According to PET-OMat-S (machine-learned potential), CaPb4Te5 [I4/m] has a volume of 35.0 Å^3/atom.
At the GGA-PBEsol level, RuCu5 [#6] shows a volume of 11.8 Å^3/atom.
At the r²SCAN level, CdSnAsSb [#160] shows a volume of 31.7 Å^3/atom.
At the rVV10 level, ordered TaSe1.75S0.25 [#8] shows a volume of 22.6 Å^3/atom.
According to r²SCAN, hexagonal gallium monophosphide has a volume of 20.2 Å^3/atom. When GaP (F-43m) is measured, the volume is 20.24 Å³/atom (diffraction).
According to r²SCAN, InAsO4 (indium orthoarsenate) [#141] has a volume of 12.2 Å^3/atom.
According to r²SCAN, Co4As3PS4 [#8] has a volume of 14.4 Å^3/atom.
According to GGA-PBEsol, Rb2MgZnAu2Te4 [C222] has a volume of 32.5 Å^3/atom.
At the r²SCAN level, ordered Cd0.5Zn0.5S [#122] shows a volume of 22.2 Å^3/atom.
At the SevenNet-l3i5 (machine-learned potential) level, Na2LiNb3Rh3In3 [Imm2] (remark: doubtful: it relaxed to a cell whose proportions differ from the given one's by over 8%) shows a volume of 17.3 Å^3/atom.
According to BLYP, Ni2CuSb [Fm-3m] has a volume of 14.5 Å^3/atom.
At the r²SCAN level, Ni3Ti-type TiPd3 shows a volume of 14.8 Å^3/atom. Experiment gives TiPd3 (Pm-3m) a volume of 13.94 Å³/atom (diffraction).
According to PET-MAD-S 1.6+D3(BJ) (machine-learned potential), Cs3KNa2P3H3 [#146] has a volume of 27.4 Å^3/atom.
At the GGA-PBEsol level, Y2ScIrGa3Sn2 [#38] shows a volume of 20.5 Å^3/atom.
According to MACE-MPA-0 (machine-learned potential), Pb4SnSe4Te [#8] has a volume of 30.7 Å^3/atom.
At the MACE-MPA-0 (machine-learned potential) level, caesium silver iron chloride double perovskite (remark: not the ground state) shows a volume of 27.5 Å^3/atom.
According to r²SCAN, Pt4Ni3Pd3Cu2 [#139] (remark: doubtful) has a volume of 13.6 Å^3/atom.
According to HSE, Li3TaO4 (trilithium tantalate) [#12] has a volume of 9.4 Å^3/atom. As measured, Li3TaO4 (C2/c) has a volume of 9.43 Å³/atom (293 K, diffraction).
At the r²SCAN level, Hg2SeTe [Pmn21] shows a volume of 32.5 Å^3/atom.
At the GGA-PBEsol level, RbLiTe [P4/nmm] shows a volume of 31.3 Å^3/atom.
At the HSE level, Ti4Ir4Si3Ge [#6] shows a volume of 14.5 Å^3/atom.
According to PET-MAD-S 1.6 (machine-learned potential), OsSbS [P21/c] has a volume of 18.8 Å^3/atom.
According to r²SCAN, Y4Hf2AsP5 [#12] has a volume of 21.1 Å^3/atom.
At the r2SCAN+D3(BJ) level, ZrV2N4 [#63] shows a volume of 9.6 Å^3/atom.
According to GGA-PBEsol, La2PdRh [#6] has a volume of 23.5 Å^3/atom.
At the r²SCAN level, CsLiS [#11] shows a volume of 35.2 Å^3/atom.
According to r²SCAN, Nb2CSi [P63/mmc] has a volume of 13.9 Å^3/atom.
According to r²SCAN, PtPd3Ni4 [#139] has a volume of 13.0 Å^3/atom.
At the r²SCAN level, CoPtNi2Si5 [P3m1] shows a volume of 13.3 Å^3/atom.
According to PET-OMat-S (machine-learned potential), Hf3ZrMo2Ge4 [#38] has a volume of 17.7 Å^3/atom.
According to SevenNet-0 (machine-learned potential), Pd6AlIn [Fm-3m] has a volume of 15.8 Å^3/atom.
According to r²SCAN, Mn2VB4 [#1] has a volume of 8.3 Å^3/atom.